DFT results

compound & symmetry & case & measured & theory & result \\
\hline
Mn2FeAs & F-43m, cubic & -1% [111] uniaxial strain & - & PBEsol+DMFT & maximum PM-phase persistent d-shell moment 2.785 μB; maximum instantaneous local moment of a d shell 3.086 μB \\
TiS2 & P63mc & - & TiS2 (C6, P-3m1): electron mass = 1.5 m_e (single crystal, 9e+20 carriers per cm³, 298 K, n-type, Ti-rich) & MVS & average electron effective mass 0.86 m_e \\
Pd5Ag & C2/m, monoclinic & +1% biaxial strain parallel to (001) & - & HISS & DOS within ~0.2 eV of E_F 0.913 states/eV per atom \\
GeSe & P6_3/mmc, hexagonal & -1.2% biaxial strain parallel to (10-10) & unstrained GeSe (Pnma): volume = 22.91 Å³/atom (diffraction) & LDA & cell volume per atom 21.0 Å³ per atom \\